formula & symmetry & system & functional & remark & result & observed \\
\hline
Ta$_2$Rh$_2$Cu$_2$Ni$_3$Pt$_3$ & No. 160 & superlattice with a 1 + 1 repeat & PET-OMat-S (machine-learned potential) & - & ΔE$_f$ -0.16 eV/atom & - \\
YSiGe & No. 191 & superlattice with a 4 + 4 repeat & mBEEF & doubtful: it includes the strain energy of another functional's geometry & ΔE$_f$ -0.45 eV/atom & - \\
HfVTe$_4$ & No. 164 & superlattice with a 2 + 2 repeat & rVV10 & - & cell volume per atom 28.8 Å³ per atom & - \\
Nb$_3$Sb & No. 223 & - & LAK & - & density of states N(E) averaged over approximately E$_F$ ± 0.4 eV 0.612 states/eV per atom & - \\
PtMg$_3$ & No. 221 & - & RPA@r²SCAN & - & ΔE$_f$ -0.47 eV/atom & PtMg3 (P63cm): formation enthalpy -215.6 kJ/mol (powder, 298 K, solution calorimetry) \\
LaYAu2O4 & P-6m2 & 2 + 2 superlattice & r2SCAN & - & crystal density 7.921 g/cm3; mean distance to the closest neighbouring atom 2.100 angstrom; unit cell dimension a 3.720 angstrom; cell length c 23.99 angstrom; Y–neighbour distance averaged over the 6 closest atoms 2.333 angstrom; La–neighbour distance averaged over the 6 closest atoms 2.396 angstrom & - \\
CoTeS & No. 31 & - & r2SCAN & - & density of states N(E) averaged over approximately E$_F$ ± 0.4 eV 0.262 states/eV per atom; spin polarisation of the electronic states near the Fermi level 96.55 %; highest spin moment of any atom 1.143 μ_B & - \\
Sc$_3$Ru$_2$Fe & No. 65 & - & r2SCAN & - & ΔE$_f$ -0.40 eV/atom & - \\